First-principles data

Al2SeS in P21/m / PET-OMAD-S+D3(BJ) (machine-learned potential) / Hill-averaged shear modulus G_H 17.85 GPa / polycrystalline Young's modulus (Hill) 46.28 GPa / ν_H 0.297
Au8NbW in P4/m / PBEsol / DOS within ~0.2 eV of E_F 0.987 states/eV per atom
ZnSb2O6 in C2/m, at 10 GPa / HSE06 / mean atomic volume 11.4 Å³ per atom; vs expt.: ZnSb2O6 (P42/mnm) at ambient pressure: volume = 11.19 Å³/atom (diffraction)
C6Nb5Ta in Amm2 / PBEsol / mean atomic volume 11.3 Å³ per atom
CuNi2Sn in Amm2 / SevenNet-0 (machine-learned potential) (remark: without LO-TO splitting) / maximum zone-center phonon frequency (no LO-TO splitting) 232 cm-1
Cr2B in Fddd, +2.4% biaxial strain in the (001) plane / r2SCAN / maximum distance from B to its first-shell neighbors 2.232 Å / lattice strain perpendicular to the (001) planes -1.259 %
AgAlIn2La in I-4m2 / HSE06 / DOS within ~0.2 eV of E_F 0.209 states/eV per atom
AgBr12Sb2 in P-1 / HSE06+D3(BJ) / ΔE_f -0.56 eV/atom
MoNbSe4 in Pmmn / rev-vdW-DF2 / DOS within ~0.4 eV of E_F 0.566 states/eV per atom
Al2MnPt4V in P4mm, +0.75% shear deformation between [100] and [001] / r2SCAN / magnetic moment 0.00 Bohr magnetons per atom
LaNi4Co in Cmmm / r2SCAN (remark: doubtful: it includes the strain energy of another functional's geometry) / ΔE_f -0.18 eV/atom; vs expt.: LaNi4Co (CaCu5 type, P6/mmm): formation enthalpy = -147.3 kJ/mol (298 K)
Co8In3Mn4Zn in Pm-3m, +0.5% equibiaxial strain in (110) / HSE06 / DOS within ~0.4 eV of E_F 0.442 states/eV per atom / spin polarization ratio near the Fermi energy -51.93 % / largest local magnetic moment (spin contribution) 3.939 μ_B
Hf6TiMnPd4 in I4mm, +3% shear strain between [110] and [001] / r2SCAN (remark: not the ground state; doubtful) / DOS within ~0.4 eV of E_F 0.689 states/eV per atom / spin polarization ratio near the Fermi energy 5.66 % / largest local magnetic moment (spin contribution) 3.658 μ_B
CaMnO6W in P312 / PBEsol+SOC / calculated band gap 1.66 eV
CsTaF6 (cesium hexafluorotantalate) in R-3 / PBEsol (remark: doubtful) / lattice constant c 17.21 Å
Al5Cu3 in C2/m, at 16 GPa / r2SCAN / mean atomic volume 12.5 Å³ per atom